With GGA-PBEsol, we obtain for tetragonal PtRuNb2(1 1 0) surface (P4/mmm) (8.1 Å thick film) a surface energy of 2.64 J/m2.

Calculations on monoclinic ordered Mg0.6Zn0.4O(1 0 0) surface (C2/m) (8.6 Å thick film) with HSE06+D4 yield a calculated smallest direct gap of 0.540 eV.

With HSEsol, we obtain for rhombohedral ordered Mg0.2Zn0.8S(11-20) surface (R3m) (5.8 Å thick film) an ionization potential of 6.84 eV.

Calculations on a neutral Ge interstitial in PbSiGe2 (P-4m2) (32-atom cell) with r²SCAN (remark: doubtful: the cells may differ in a second way, such as a distortion that only some of them made, so their differences needn't come from the stated change) yield a density of states within about 0.4 eV of the Fermi level of 0.320 states/eV per atom.

Calculations on half-Heusler NiScSb with BLYP yield a calculated band gap of 0.31 eV. In the lab, it shows a band gap of 0.38 eV (Arrhenius fit of resistivity).

Calculations on Sr3Zn6SbAs5 (P31m) with GGA-PBEsol yield a density of 5.640 g/cm³, a mean distance to the nearest neighbour of 2.641 Å, a lattice constant a of 7.338 Å, a lattice constant c of 7.270 Å, a mean distance from Sb to its 4 nearest neighbours of 2.679 Å and a mean distance from As to its 4 nearest neighbours of 2.545 Å.

With SCAN, we obtain for cubic SrB6(1 1 0) surface (Pm-3m) (5.9 Å thick film) a work function of 4.91 eV. Experiment gives SrB6 (Pm-3m) a work function of 2.67 eV (thermionic emission).

With GGA-PBE, we obtain for the (111) surface of Cu3Pt (Pm-3m) (8.6 Å film) a surface energy of 1.38 J/m2.

With PET-OMat-S (machine-learned potential), we obtain for trigonal ZrTi2CN2(11-20) surface (P3m1) (4.6 Å thick film) a surface energy of 2.85 J/m2.

Calculations on orthorhombic CaF2 with SevenNet-l3i5 (machine-learned potential) yield a volume of 12.9 Å³/atom. As measured, CaF2 (Fm-3m) has a volume of 13.59 Å³/atom (298 K, diffraction).

With GFN1-xTB (tight binding), we obtain for a two-dimensional structure of ordered Mo0.25W0.75S2 (remark: doubtful: the cell and its end members may not have kept one structure) an energy of mixing from MoS2 and WS2 as such sheets of -2.486 meV/atom.

With PET-OMat-S+D3(BJ) (machine-learned potential), we obtain for a two-dimensional structure of rhombohedral Cd2AsBr (R3m) (layer count 2) a cleavage energy of 0.29 J/m2.

With r²SCAN, we obtain for orthorhombic MoTi(0 1 0) surface (Cmmm) (18.4 Å thick film) a density of states within about 0.2 eV of the Fermi level of 1.046 states/eV per atom.

With GGA-PBEsol, we obtain for Rb2CdI3Cl (Immm) an electron effective mass of 0.43 m_e.

With GGA-PBEsol, we obtain for orthorhombic AsNbO4 (Pna21) a lattice constant a of 5.434 Å, a lattice constant b of 4.893 Å, a lattice constant c of 11.80 Å, a density of 4.908 g/cm³, a mean distance to the nearest neighbour of 1.851 Å and a mean distance from As to its 3 nearest neighbours of 1.865 Å.

Calculations on orthorhombic Sc2YN3 (Immm) with GGA-PBEsol yield a formation energy of -1.97 eV/atom.

With GGA-PBEsol, we obtain for tetragonal ordered Ba0.5Sr0.5HfO3 (I-42m) an electron effective mass of 0.64 m_e.

With r²SCAN, we obtain for tetragonal ZrTi3CrN5(1 1 0) surface (I4mm) (8.6 Å thick film) a density of states within about 0.2 eV of the Fermi level of 0.326 states/eV per atom, a spin polarisation near the Fermi level of -6.11 % and a largest spin moment on one atom of 2.680 μB.

Calculations on trigonal PbSi2GeSn2 (P3m1) with PBE+SOC yield a density of states within about 0.4 eV of the Fermi level of 0.068 states/eV per atom.

With GGA-PBEsol, we obtain for trigonal Ga3PAsSb(11-20) surface (P3m1) (4.1 Å thick film) a calculated band gap of 1.45 eV.

Calculations on the (001) surface of LaNbO4 (I41/a) (11.5 Å film) with optB88-vdW yield an ionization potential of 6.85 eV.

With PET-OMAD-S (machine-learned potential), we obtain for hexagonal WHfN2(11-20) surface (P-6m2) (5.5 Å thick film) a surface energy of 1.05 J/m2.

Calculations on a two-dimensional structure of BiSc3Sb4Se4Te8 with HSE yield a calculated band gap of 1.33 eV.

Calculations on a neutral Mo-on-Hf antisite defect in C15 Mo2Hf (Mo-rich limit, 24-atom supercell) with LAK yield a formation energy of 1.04 eV.

With LDA, we obtain for the (100) surface of IrSbS (Pmn21) (7.7 Å film) a surface energy of 1.68 J/m2.

With vdW-DF-cx, we obtain for substitutional Cd on the Al site in tetragonal AlNiCo2 (I4/mmm) (dopant: Cd, 20%) a density of states within about 0.4 eV of the Fermi level of 1.222 states/eV per atom, a spin polarisation near the Fermi level of -61.74 %, a net spin moment of the cell of 15.21 μB and a largest spin moment on one atom of 1.333 μB.

With PBE+D3, we obtain for substitutional O on the N site (next to 4 Ge) in rhombohedral ordered Ge2.5Si0.5N4 (R-3m) (1 of 16 replaced) (remark: doubtful: it includes the strain energy of another functional's geometry) a substitution energy of -1.02 eV.

Calculations on antifluorite SnMg2(1 1 1) surface (3.9 Å thick film) with LDA (remark: doubtful: it includes the strain energy of another functional's geometry) yield a surface energy of 0.59 J/m2.

Calculations on the (001) surface of HfTiO4 (P2/c) (5.1 Å film) with PET-MAD-S 1.6 (machine-learned potential) yield a surface energy of 1.32 J/m2.

With HSEsol, we obtain for tetragonal ZnCuO2 (P-4m2) a largest spin moment on one atom of 0.636 μB.

Calculations on substitutional Cl on the Se site in rhombohedral ordered Cd0.5Hg0.5Se0.5Te0.5 (R3m) (1 of 7 replaced) with r²SCAN yield a calculated gap between filled and empty levels of 0.000 eV.

Calculations on substitutional Zn on the Al site (site 3 of 4) in monoclinic Al4Ga3As4Sb3 (Cm) (1 of 12 replaced) with GGA-PBEsol yield a lattice constant a of 7.157 Å, a lattice constant b of 4.133 Å, a lattice constant c of 23.97 Å, a mean distance from the doped site to its 4 nearest neighbours of 2.515 Å and a change in volume per atom of -0.397 %.